formula, symmetry, case, theory, remark, result, observed
Sn2Si7C, "R3m, no. 160", +0.75% isotropic strain within the (0001) plane, GFN1-xTB (tight binding), -, volume 21.5 Å³ per atom, -
AuSnAs, "R3m, no. 160", -, DFT-HSE06, -, theoretical smallest direct gap 1.389 eV, -
MgAlInSe4, "Imma, no. 74", -, DFT-HSE06, -, theoretical band gap 1.89 eV, -
Nb3Mo3AgAl, "R3, no. 146", -, DFT-r2SCAN, -, density of states within about 0.2 eV of the Fermi level 1.002 states/eV per atom, -
NaCl2F, "P4/mmm, no. 123", -, DFT-r2SCAN, -, density 2.314 g/cm³; mean distance to the nearest neighbour 2.216 Å; lattice constant a 3.394 Å; lattice constant c 7.032 Å; mean distance from the Na site to its 4 nearest neighbours 2.400 Å, -
WMoS2Se2, "P-6m2, no. 187", -, HSE06+D3(BJ), -, elastic constant C13 14.57 GPa; elastic constant C33 87.77 GPa; elastic constant C44 31.07 GPa; Poisson's ratio (Hill average) 0.190, -
Zn6Te5Se, "Cm, no. 8", -, BLYP, doubtful: it includes the strain energy of another functional's geometry, formation energy -0.56 eV per atom, -
CrB-type YCo, -, -, DFT-PBEsol, -, volume 19.2 Å³ per atom, -
MgZn2C3N6, "C2/m, no. 12", -, PET-MAD-S 1.6 (machine-learned potential), -, volume 10.7 Å³ per atom, -
Rh2Ni2MgIn3, "Fmmm, no. 69", -, DFT-PBEsol, -, formation energy -0.31 eV per atom, -
ScCuSe2, "Pnma, no. 62", -, PET-OMat-S (machine-learned potential), -, formation energy -1.10 eV per atom, -
PbS2, Pa-3, -, DFT-HSE06, -, theoretical band gap 1.49 eV, -
Cd2Zn4SOTe4, "C2, no. 5", -, SevenNet-l3i5 (machine-learned potential), -, transverse speed of sound in a polycrystal 1.698 km/s; elastic Debye temperature 191.3 K, -
K2NaLiTe2, "P-4m2, no. 115", -, DFT-HSE06, -, theoretical band gap 3.12 eV, -
AgCd2InS4, I-42m, "-4.5% biaxial strain in the (001) plane, other dimensions held", DFT-HSE06, -, theoretical band gap 1.95 eV, -
TiMo3S6Te2, "P3m1, no. 156", -, DFT-r2SCAN, -, theoretical band gap 0.00 eV, -
In2AlGaTe3Se, "Cm, no. 8", -, DFT-PBEsol, -, volume 28.6 Å³ per atom, -
zinc-blende HgSe, F-43m, -1.5% uniaxial strain along [111], DFT (LDA), -, theoretical band gap 0.00 eV, unstrained HgSe (F-43m): band gap 0.0 eV (zero-gap material)
Ca2AgO6I, "R3, no. 146", -, MACE-MPA-0+D3(BJ) (machine-learned potential), -, formation energy -1.76 eV per atom, -
CuHg2InSe4, Cm, -, DFT-HSE06, -, theoretical smallest direct gap 0.298 eV, -
Ga2AlN3, Imm2, "+2% biaxial strain in the (001) plane, other dimensions held", AM05, -, theoretical smallest direct gap 2.250 eV, "Ga2AlN3 (alloy, P63mc): band gap 4.09 eV (film, photoluminescence peak)"
SnSi3, P-6m2, -, DFT-PBEsol, without LO-TO splitting, highest zone-center phonon 461 cm⁻¹, -
Cs2Rb2OBr2, "I4/mmm, no. 139", -, r²SCAN+D3(BJ)-ATM, -, theoretical band gap 1.34 eV, -
Rh6AsP3, "Fmm2, no. 42", -, vdW-DF-cx, -, density of states within about 0.4 eV of the Fermi level 0.576 states/eV per atom, -